Simulation summary

compound  symmetry  case  measured  theory  remark  result
W4S7Se  P3m1  neutral point defect V_W (site 1 of 4), supercell size: 48 atoms, reference: pure elements  -  PBE  doubtful: it includes the strain energy of another functional's geometry  defect formation energy 6.10 eV
YScInN3  P3m1  neutral Sc-on-Y antisite, 24-atom cell, from the pure elements  -  BLYP  doubtful: it includes the strain energy of another functional's geometry  defect formation energy -0.74 eV
magnesium cadmium chloride MgCdCl4  C2/m  -  -  SevenNet-l3i5+D3(BJ) (machine-learned potential)  -  shear modulus (Hill average) 11.26 GPa; Young's modulus (Hill average) 28.69 GPa; Poisson's ratio (Hill average) 0.274
NiCu intermetallic  C2/m  (001) facet, 16.8 Å thick film  -  LDA  -  work function 4.99 eV
strontium titanium tin oxide Sr2TiSnO6  Fm-3m  -  -  rigid-ion Morse (force field)  -  volume 12.7 Å³ per atom
Cu2Sb-type manganese aluminum germanide  -  (100) facet, 3.9 Å thick film  -  PBE  -  work function 4.38 eV
magnesium zinc oxide MgZnO2  P3m1  (11-20) facet, 8.2 Å thick film  -  LDA  -  ionization potential 6.01 eV
lanthanum copper oxyselenide  P4/nmm  (100) facet, 4.1 Å thick film  -  MACE-MPA-0 (machine-learned potential)  -  surface energy 0.55 J/m²
Al3GaAs3Sb  Cm  (010) facet, 6.1 Å thick film  -  PBE+D3(BJ)  -  ionization potential 5.01 eV
alpha-PbO  P4/nmm  sheet, 1 layer  -  RPBE  doubtful: it includes the strain energy of another functional's geometry  energy of formation -1.05 eV per atom
PbSn3SeS3  P4/mmm  -  -  PBE  -  density 5.856 g/cm³; mean distance to the nearest neighbour 2.967 Å; lattice constant a 5.934 Å; lattice constant c 5.947 Å; mean distance from Pb to its 6 nearest neighbours 2.969 Å; mean distance from Sn to its 6 nearest neighbours 2.969 Å
hafnium titanate  P21/m  (010) facet, 7.3 Å thick film  -  LAK  doubtful: it includes the strain energy of another functional's geometry  surface energy 0.83 J/m²
NiMn intermetallic  R-3m  -  -  PBE  doubtful  density of states within about 0.2 eV of the Fermi level 1.644 states/eV per atom; mean Fermi velocity 2.812 10⁵ m/s
bcc potassium  -  (111) facet, 16.8 Å thick film  K (Im-3m): work function 2.3 eV  PBE  doubtful: the k-mesh, or the interpolation on it, may be too coarse  work function 2.21 eV
titanium cobalt nickel silicide TiCoNiSi6  P3m1  neutral point defect Co_Ni, supercell size: 36 atoms, reference: pure elements  -  SevenNet-l3i5 (machine-learned potential)  -  defect formation energy -0.15 eV
Cd3SSe2  Immm  -  -  r2SCAN  -  energy of formation -0.66 eV per atom